Cu₂ZnGeS₂Te₂ in Fmm2, Ga_Ge defect, site fraction 1/4 / DFT (LDA) / density of states within about 0.4 eV of the Fermi level: 0.189 states/eV per atom
Zr7CN6 in C2/m, neutral N vacancy (site 2 of 3), 42-atom cell / optB88-vdW / density of states within about 0.4 eV of the Fermi level: 0.321 states/eV per atom
Pt₂Si₃ in P6₃/mmc, (101̄0)-oriented surface, 6.8 Å thick layer / DFT (PBEsol) / surface energy: 2.00 J/m2
Pd₃AgCu₂ in P4/mmm, neutral Cu_Pd defect (8-fold site), 24-atom supercell, elemental reference states / DFT (PBEsol) / formation energy: -0.02 eV
YbRu₂Ge₂ in I4/mmm, (100)-oriented surface, 6.3 Å thick layer / r²SCAN+SOC / work function: 4.32 eV
Ti₂RuAl₃ in P6₃/mmc / DFT (r2SCAN) / lattice constant a: 5.109 Å / lattice constant c: 8.180 Å
Ru3PtPd2Si3 in Pm, neutral Ru vacancy (next to 3 Pd, 2 Pt, 3 Ru and 5 Si), 36-atom cell / MS0 / density of states within about 0.4 eV of the Fermi level: 0.586 states/eV per atom
VNbCSn in P6̄m2 / hybrid DFT (HSE06) / theoretical band gap: 0.00 eV
Pd13Sn2 in P-1 / PET-OMat-S (machine-learned potential) / lowest optical phonon at the zone centre (negative if imaginary): 71.11 cm⁻¹
Sn₂Te₅ in C2/m / DFT (PBEsol) / lowest optical phonon at the zone centre (negative if imaginary): 25.67 cm⁻¹
ZrPd₂Sb in P6₃/mmc / DFT (r2SCAN) / density of states within about 0.4 eV of the Fermi level: 0.516 states/eV per atom
Rb₆TeSF₂ in Fm3̄m / PET-MAD-S 1.6+D3(BJ) (machine-learned potential) / bulk modulus: 24 GPa
Li2TiTeO6 in R3, Cd substituting for Li (3-fold site), 1 in 8 / hybrid DFT (HSE06) / theoretical widest gap near the Fermi level: 3.691 eV / theoretical gap between filled and empty levels: 0.000 eV; vs experiment: undoped Li2TiTeO6 (Pnn2): band gap = 3.67 eV
Rh₂Co in P3̄m1 / DFT (PBEsol) (remark: without LO-TO splitting) / highest zone-center phonon frequency: 281 cm-1
Cd3Hg2Te5 in Cm, neutral Cd vacancy (site 2 of 3), 30-atom cell / hybrid DFT (HSE06) / theoretical widest gap near the Fermi level: 0.900 eV / theoretical gap between filled and empty levels: 0.000 eV
Ca₂Hf₃O₈ in C2/m, (110)-oriented surface, 10.9 Å thick layer / DFT (PBEsol) / theoretical smallest direct gap: 3.829 eV